Computed values

At the PET-OMat-S (machine-learned potential) level, Ca2CdBi2 [Cmc21] shows a volume of 32 Å3/atom.
According to r²SCAN, ordered CuInS₀.₅Te₁.₅ [C2, #5] has a hole effective mass (harmonic mean over directions) of 0.381 m₀.
At the HSE06+D3 level, Ca2 In2 Se5 [P-3m1, #164] shows a volume of 29 Å3/atom.
At the r2SCAN+rVV10 level, Mo1 S1 Se1 [P2₁/m, #11] (keeping the ZrSSe lattice) (remark: without LO-TO splitting) shows a top zone-centre optical mode of 386 cm⁻¹. In experiments on Mo1 S1 Se1 (P3m1), the highest zone-centre phonon is 442 cm⁻¹ (film, 1 layer, 10 K, Raman).
According to rVV10, Al1 Y1 Zr2 [P4/mmm, #123] (remark: without LO-TO splitting) has a top zone-centre optical mode of 229 cm⁻¹.
At the HSE level, Al2 N3 Sc1 [P3m1, #156] (external pressure of 4 GPa) shows a theoretical minimum direct band gap of 4.275 eV.
According to PET-OMAD-S (machine-learned potential), Ca3ZnO4 [Pm-3m] has a volume of 13 Å3/atom.
According to SOGGA, Al1 C2 Mg1 V4 [P-6m2, #187] has an E_form of -0.4 eV per atom.